DFT results

Calculations on K2FeGeTe4 (I-42m) (-1% uniaxial strain along [001]) with mTASK (remark: doubtful: the run may have ended in a false, metastable or unconverged electronic or spin state) yield a largest on-site spin moment of 3.612 μB. With r2SCAN meta-GGA, we obtain for RbIrF6 (R-3m) a largest on-site spin moment of 1.067 μB. With revTPSS, we obtain for VSeBr (P21/m) (at 6 GPa) a largest on-site spin moment of 1.901 μB. Calculations on MnO2 (Pnnm) (at 4.5 GPa) with WC yield a largest on-site spin moment of 2.514 μB. In experiments on MnO2 (P42/mnm) at ambient pressure, the ordered moment is 2.34 μB (for Mn). Calculations on HgMn3STe3 (Amm2) with HSE06 hybrid DFT (remark: not the ground state) yield a largest on-site spin moment of 4.661 μB. Calculations on Eu2FeH6 (Fm-3m) (-1% biaxial strain in the (001) plane) with r2SCAN meta-GGA yield a largest on-site spin moment of 6.787 μB, an E_strain of 0.907 meV/atom and a direction-averaged in-plane stress σ_ip (positive for tension) of -1.382 GPa. Calculations on Ca2VO3 (Immm) with r²SCAN+D3(BJ) yield a largest on-site spin moment of 2.320 μB. With r2SCAN meta-GGA, we obtain for Rh5Co (P4/mmm) (at 6 GPa) (remark: doubtful: a reported test of magnetic order or of stability may not show what is said of it) a largest on-site spin moment of 2.153 μB. With HSE06 hybrid DFT, we obtain for Na2TiCrS4 (P2/m) a largest on-site spin moment of 3.036 μB. With r2SCAN meta-GGA, we obtain for Cd2MnI6 (P-31m) (on the lattice of Ca2MnI6) a largest on-site spin moment of 4.494 μB. Calculations on TiTaO4 (I4_1md) with N12-SX yield a largest on-site spin moment of 0.849 μB. Calculations on LiCrSe2 (R3m) with DFT-LDA yield a largest on-site spin moment of 2.780 μB.